V2CoIrSi2 [P-4m2] by r2SCAN → calculated smallest direct gap 0.659 eV
CuGaSi2O6 [R3], -1% biaxial strain in the (0001) plane by BLYP → energy relative to the unstrained cell 2.539 meV/atom, mean in-plane stress, positive in tension -4.322 GPa
C6Cl2N2S4 [P21/c] by HSE06+D3 → volume 17.9 Å³ per atom [measured: volume = 16.90 Å³/atom (293 K, diffraction)]
MoTaS2Te2 [P-6m2] by rev-vdW-DF2 → volume 22.0 Å³ per atom
ZrSc5Ru8In2 [P2/m] by PBEsol (remark: without LO-TO splitting) → top optical phonon 285 cm⁻¹
Pd6NiBi [P4/mmm], +2% uniaxial strain along [001] by PBEsol (remark: doubtful) → magnetocrystalline anisotropy (positive for an easy axis) -0.053 meV/atom
zinc-blende BeS [F-43m] by optPBE-vdW → volume 14.7 Å³ per atom
FeZnSn2O6 [R3] by r2SCAN → lattice constant a 5.326 Å, lattice constant c 14.13 Å, density 6.527 g/cm³, mean distance to the nearest neighbour 2.044 Å
Ga3Al3P4As2 [P3m1] by PBEsol+SOC → elastic constant C13 40.33 GPa, elastic constant C33 161.1 GPa, elastic constant C44 40.67 GPa, Poisson's ratio (Hill average) 0.258, Vickers hardness (empirical estimate) 7.001 GPa, longitudinal speed of sound in a polycrystal 6.195 km/s
TlAg2BiCl6 [R-3] by r2SCAN (remark: doubtful) → lattice constant c 22.47 Å
AuCuSb [P213] by PET-MAD-S 1.6 (machine-learned potential) → lowest optical phonon at the zone centre (negative if imaginary) 35.19 cm⁻¹
Cr2CdC [Cm], spins 120° spiral by LDA → density of states within about 0.4 eV of the Fermi level 0.855 states/eV per atom
Al3Se2 [R-3m] by HSE06 → volume 19.7 Å³ per atom
CoIn2Ni2 [I4mm] by PBEsol → net moment 0.30 μB per atom
CuZnS2O8 [C2/m], +0.75% biaxial strain in the (001) plane by HSE06 → lattice constant a 7.919 Å, lattice constant b 5.283 Å, lattice constant c 6.601 Å, density 3.864 g/cm³, mean distance to the nearest neighbour 1.549 Å, shortest distance from O to its first shell of neighbours 1.455 Å
TiV3Mn4 [Pmmm] by PBEsol → calculated band gap 0.00 eV